First-principles data

1. InGa5P2As4 (space group Pm), +1.2% biaxial strain in the (001) plane: DSH calculated band gap 1.37 eV
2. ordered Mg0.875Zn0.125 (space group P-6m2), +0.5% uniaxial strain along [1-100]: DFT-PBEsol volume 21.1 Å³ per atom
3. orthorhombic zinc germanium nitride (space group Pna21), +2.25% uniaxial strain along [100]: M06-2X calculated band gap 6.63 eV; vs experimental value: unstrained ZnGeN2 (Pna21): band gap = 3.2 eV (powder, diffuse reflectance at room temperature)
4. Fe3Ir (space group P63/mmc), -1.5% biaxial strain in the (0001) plane: vdW-DF3-opt2 calculated band gap 0.00 eV
5. MnFePd2 (space group I4/mmm): r²SCAN-L (remark: not the ground state) magnetic moment 1.98 μB per atom
6. In4AlN4As (space group I-4m2): DFT-HSE06 density of states within about 0.2 eV of the Fermi level 0.079 states/eV per atom
7. ordered Ga0.25Al0.75N (space group C2/m): TASK electron effective mass 0.44 electron masses
8. CoNi2Sn (space group P4/mmm), on the lattice of RhNi2Sn: DFT-PBEsol magnetic moment 0.29 μB per atom
9. TiTa2Mo (space group P42/mmc): DFT-r2SCAN formation energy -0.04 eV per atom
10. Cu9In2Ge (space group P4/mmm), +1% biaxial strain in the (110) plane: PET-OMAD-S (machine-learned potential) volume 13.3 Å³ per atom
11. LiCuZnHfS4 (space group P222): TPSS hole mass (harmonic mean over directions) 1.434 m_e
12. C6H12O6Re2S2 (space group P-1), at 2 GPa: DFT (LDA) (remark: doubtful) electron effective mass 2.66 electron masses
13. sodium chromium disulfide (space group P-3m1), on the lattice of NaRhS2: DFT-r2SCAN elastic constant C44 38.94 GPa, largest spin moment on one atom 2.946 μB, Poisson's ratio (Hill average) 0.233, longitudinal speed of sound in a polycrystal 6.321 km/s, transverse speed of sound in a polycrystal 3.729 km/s, elastic Debye temperature 471.4 K; vs experimental value: unstrained NaCrS2 (O3-type layered, rhombohedral, R-3m): ordered moment = 3 μB (for Cr, quoted experimental value)
14. Fe4PtPd3 (space group P4/mmm), on the lattice of Fe4CoPd3: DFT-PBEsol density of states within about 0.2 eV of the Fermi level 0.660 states/eV per atom, spin polarisation near the Fermi level -55.50 %, largest spin moment on one atom 2.890 μB
15. ZrNb2VN4 (space group P2/m), no spin: DFT-r2SCAN lattice constant a 5.353 Å, lattice constant b 3.111 Å, lattice constant c 5.403 Å, density 7.522 g/cm³, mean distance to the nearest neighbour 2.174 Å
16. PtAu3Cu2Al10 (space group Amm2): DFT-PBEsol volume 15.5 Å³ per atom
17. GeHfO3 (space group Pm-3m): rev-vdW-DF2+U onset of strong absorption (10 per μm) 2.538 eV, reflectance at 589 nm 30.20 %, refractive index at 589 nm 3.416, extinction coefficient at 589 nm 0.273, refractive index at 193 nm 1.405, extinction coefficient at 193 nm 1.510
18. Ba2AgAuIn (space group Imm2), -1.2% uniaxial strain along [010]: DFT-PBEsol density of states within about 0.2 eV of the Fermi level 0.657 states/eV per atom, energy relative to the unstrained cell 0.556 meV/atom, uniaxial stress, positive in tension -0.458 GPa
19. hexagonal Sb2Te, -1.5% uniaxial strain along [11-20]: DFT-r2SCAN density of states within about 0.2 eV of the Fermi level 0.074 states/eV per atom
20. Mg2PbCl6 (space group P-31m): mTASK (remark: doubtful) electron effective mass 0.94 electron masses
21. RbMg4Bi3 (space group P4/mmm): r²SCAN+D3(BJ) hole mass (harmonic mean over directions) 0.457 m_e
22. delta-Pd2Al3: HSE12 calculated band gap 0.00 eV
23. 15R-silicon carbide, +1.5% shear strain between [11-20] and [1-100]: BLYP electron effective mass 0.37 electron masses; vs experimental value: unstrained SiC (15R, R3m): electron mass = 1 m_e
24. BeIn2SiN4 (space group I-42m): DFT-HSE06 calculated band gap 2.61 eV